Simulation summary

| compound | space group | case | method | remark | result | experimental value |
|---|---|---|---|---|---|---|
| rocksalt strontium sulfide | - | +3% shear strain between [001] and [110] | r2SCANh | - | theoretical energy gap 3.37 eV | unstrained SrS (Fm-3m): band gap = 4.1 eV (298 K) |
| LaBi | Fm-3m | - | PBEsol | - | a 6.552 Å; density ρ 8.214 g/cm³; average nearest-neighbour interatomic distance 3.276 Å; average distance d_avg from Bi to the 6 nearest atoms 3.276 Å | a = 6.58 Å (NaCl type) |
| ε-Ti2N | P42/mnm | +0.8% uniaxial strain along [110] | PBEsol | - | electronic DOS in a window of about ±0.2 eV centered on the Fermi energy 0.478 states/eV per atom; ħω_p (directional average) 3.862 eV; orientation-averaged ρλ product 12.79 10⁻¹⁶ Ω m²; strain energy per atom 0.905 meV/atom; stress along the uniaxial loading direction (positive for tension) 2.996 GPa | - |
| GaBNAs | P-6m2 | -0.5% biaxial strain in the (0001) plane | PBE+D3(BJ) | - | bulk modulus B0 78 GPa | - |
| silver chloride | P6_3mc, hexagonal | - | MACE-MPA-0 (machine-learned potential) | - | energy difference ΔE vs. the rock salt (B1) structure -25.28 meV/atom | - |
| hexagonal tantalum diboride | - | - | LDA | - | θD from the mean sound velocity 674.1 K | Debye temperature = 452 K (calorimetric, low temperature, acoustic modes only convention, low-temperature heat capacity) |
| Ru3NbTa2 | P4/mmm, tetragonal | - | PBEsol | - | bulk modulus B0 246 GPa | - |
| AlB2P2As | I-4m2, tetragonal | - | r2SCAN+D4 | - | formation energy per atom -0.26 eV/atom | - |
| w-BN | P63mc | +1% biaxial strain in the (10-10) plane | PBEsol | - | lowest optical phonon frequency at Γ (imaginary shown as negative) 465.8 1/cm; isotropic average of the lattice thermal conductivity tensor at 300 K 643.2 W/m·K; basal-plane (⊥ c) lattice thermal conductivity at T = 300 K 661.2 W/m·K; c-axis lattice thermal conductivity at 300 K 607.4 W/m·K; average κL at 300 K (isotopically pure) 1214 W/m·K | unstrained BN (hexagonal, P63/mmc): thermal conductivity = 390 W/(m K) (in the basal plane, 298 K, bulk), thermal conductivity = 3 W/(m K) (along c, approximate value); unstrained BN (phase not stated): thermal conductivity = 60 W/(m K) (ceramic, 298 to 373 K) |
| PtTa2W | P4/mmm, tetragonal | - | PET-OMat-S (machine-learned potential) | - | elastic stiffness constant C44 93.03 GPa; Poisson's ratio νH in the Hill approximation 0.351; longitudinal sound speed in the polycrystalline material 4.330 km/s; polycrystalline transverse sound velocity 2.074 km/s; θD from the mean sound velocity 270.2 K | - |
| rocksalt rubidium fluoride | Fm-3m, cubic | - | PET-OMAD-S (machine-learned potential) | without LO-TO splitting | highest optical phonon frequency at Γ 146 1/cm | highest zone-centre phonon = 156 cm⁻¹ (far-infrared reflection) |
| α-calcium fluoride | - | -2% biaxial strain in the (001) plane | PBE | - | direction-averaged hole mass mh (harmonic mean) 1.944 m0; strain energy per atom 6.140 meV/atom; mean in-plane stress σ∥ (positive = tensile) -3.702 GPa | - |